| formula | space group | system | functional | result | expt. |
|---|---|---|---|---|---|
| rhombohedral LiScS2 | R-3m | - | r²SCAN | electronic dielectric constant 6.22 | - |
| CsAuCd4As2 | R-3m | - | r²SCAN | mass density 6.82 g/cm³; signed distance to the hull of all other phases (positive above) 8 meV/atom; E_coh 2.12 eV atom⁻¹; DOS at EF 0.10 per eV per atom | - |
| Zr4Ga3Ge | Pmm2 | - | anisotropic Eliashberg theory in PBEsol | superconducting transition temperature from anisotropic Eliashberg theory 0.0 K | - |
| orthorhombic ZrIBr | Pnma | - | rev-vdW-DF2 | heat of formation -1.1 eV atom⁻¹ | - |
| rhombohedral V3Re3OsSi | R-3m | - | PBEsol+Gutzwiller | ratio of the Gutzwiller effective mass to the band mass 1.05; electronic specific heat coefficient per formula unit (Gutzwiller approximation) 6.6 mJ/(mol K²); r.m.s. on-site magnetic moment per Cartesian component at the largest-moment site (Gutzwiller method) 1.70 Bohr magnetons | - |
| Ta3Nb3Te8 | P-6 | - | r2SCAN+rVV10 | atomic volume 26 Å3/atom | - |
| tetragonal Ca2SnH2 | I4/mmm | - | r²SCAN | mass density 3.51 g/cm³; signed distance to the hull of all other phases (positive above) -2 meV/atom; E_coh 3.12 eV atom⁻¹; DOS at EF 0.11 per eV per atom | - |
| cubic CaSn3As4 | Pm-3m | - | r2SCAN+rVV10 | atomic volume 24 Å3/atom | - |
| cubic RaSr2Ca | Fm-3m | - | linear response in PBEsol | electron-phonon coupling parameter λel-ph 0.20 | - |
| monoclinic KCuAu2S2 | P21/m | - | r²SCAN | atomic volume 26 Å3/atom | - |
| monoclinic IrI2Cl | C2/m | - | r2SCAN+rVV10 | atomic volume 31 Å3/atom | - |
| tetragonal spinel zinc orthotitanate | - | window: 120 400 | r²SCAN | position of the strongest Raman peak between 120 and 400 cm⁻¹ 360 cm⁻¹; Raman efficiency of the most intense line between 120 and 400 cm⁻¹ 201.3 10⁻⁹ per cm and steradian; combined scattering efficiency of all Raman peaks from 120 to 400 cm⁻¹ (longitudinal optical phonons omitted) 626.5 10⁻⁹ per cm and steradian; integrated intensity of the strongest Raman peak between 120 and 400 cm⁻¹ relative to the whole spectrum 16 %; maximum zone-center phonon frequency without the nonanalytic correction 711 cm⁻¹ | Zn2TiO4 (alloy, Fd-3m): highest zone-centre phonon = 721 cm⁻¹ (295 K, polarized Raman) |